First-principles data

r²SCAN+rVV10 run on PtCuSbS3 in P212121 finished: V/N = 19.3 Å³/atom
HSEsol run on Bi3O2S3 in I4/mmm finished: V/N = 20.1 Å³/atom; vs measured: volume 20.31 Å³/atom (diffraction)
DFT (r2SCAN) run on ZnNi2Mg3 in Fd-3m finished: V/N = 15.5 Å³/atom
r²SCAN+U run on Fe11TiO16 in Pnnm finished: V/N = 10.8 Å³/atom
r²SCAN+rVV10 run on CaPb3Te4 in R-3m finished: V/N = 33.8 Å³/atom
DFT-PBEsol run on ZnTi2N in P63/mmc finished: V/N = 12.8 Å³/atom
r²SCAN+rVV10 run on Bi3LaTe6 in R3m finished: V/N = 36.1 Å³/atom
DFT (r2SCAN) run on V3Sc2O8 in Cmc21 finished: V/N = 11.2 Å³/atom
r²SCAN+rVV10 run on Ba2AuBi in Fm-3m finished: V/N = 35.5 Å³/atom
HSE06+D3 run on Sb3AsS6 in Pmc21 finished: V/N = 22.3 Å³/atom
r²SCAN+D4 run on Ta2AsS10 in P21212 finished: V/N = 25.9 Å³/atom
DFT (r2SCAN) run on Sn2Pd4Ba in I4/mcm finished: V/N = 21.0 Å³/atom
DFT (r2SCAN) run on In10MgO16 in R3m finished: V/N = 13.7 Å³/atom
DFT (r2SCAN) run on Ti3ZnO in P4/mbm finished: V/N = 13.6 Å³/atom
r²SCAN+U run on CrYO4 in I41/amd finished: V/N = 13.2 Å³/atom; vs measured: volume 13.17 Å³/atom (diffraction)
r²SCAN+rVV10 run on Sc3Te3Se in I4132 finished: V/N = 26.3 Å³/atom